DFT results

[PBEsol] Ba3ZrTi2O9 (#99): volume = 13 Å³/atom
[PBEsol] Cd4SSeTe2 (#160): ΔHf = -0.4 eV/atom
[PBE] cubic BaZrO3 (Pm-3m) (remark: doubtful): static dielectric constant ε0 = 65 [experimental value: static permittivity 43 (ceramic, at 1 MHz)]
[PBE] LaSc3N4 (#65), in the unit cell of YSc3N4: theoretical VBM–CBM gap = 0.0 eV
[PBEsol] lepidocrocite (HFeO2) (Cmcm), at 2.5 GPa (remark: not the ground state): density of states N(E) averaged over approximately EF ± 0.2 eV = 0.641 states/eV per atom, spin polarization around the Fermi energy = -95.12 %, maximum site-projected spin moment = 0.939 μ_B [experimental value: HFeO2 (Pnma) at ambient pressure: ordered moment 4.45 μB (powder, for Fe, neutron diffraction)]
[PBE+D3(BJ)] fluorite-type barium chloride: bulk modulus = 32 GPa [experimental value: BaCl2 (Pnma): bulk modulus 47.2 GPa]
[r²SCAN] hcp Rh (P63/mmc): lowest q = 0 optical phonon frequency ν_opt (minus sign if imaginary) = 152.5 cm^-1
[PBE] CrMoN2 (#164), ε_biax = -3% in the (10-10) plane (remark: doubtful): theoretical VBM–CBM gap = 0.0 eV
[CHGNet 0.3.0 (machine-learned potential)] MgCdSSe (#25), uniaxially strained by -1% along [010]: energy difference ΔE with respect to the unstrained lattice = 0.226 meV atom⁻¹, σ_uniaxial (tensile > 0) = -0.286 GPa
[CHGNet 0.3.0 (machine-learned potential)] ordered Si0.5Ge0.5 (#8), uniaxially strained by -2.4% along [010]: energy difference ΔE with respect to the unstrained lattice = 1.725 meV atom⁻¹, σ_uniaxial (tensile > 0) = -1.039 GPa
[PBEsol] ThSbTe (#129), ε_biax = -1% in the (100) plane (remark: doubtful): density of states N(E) averaged over approximately EF ± 0.2 eV = 0.484 states/eV per atom
[PET-OMat-S (machine-learned potential)] 3C-silicon carbide, ε_biax = -1% in the (111) plane: energy difference ΔE with respect to the unstrained lattice = 3.816 meV atom⁻¹, average in-plane stress (σxx + σyy)/2 (tensile > 0) = -5.977 GPa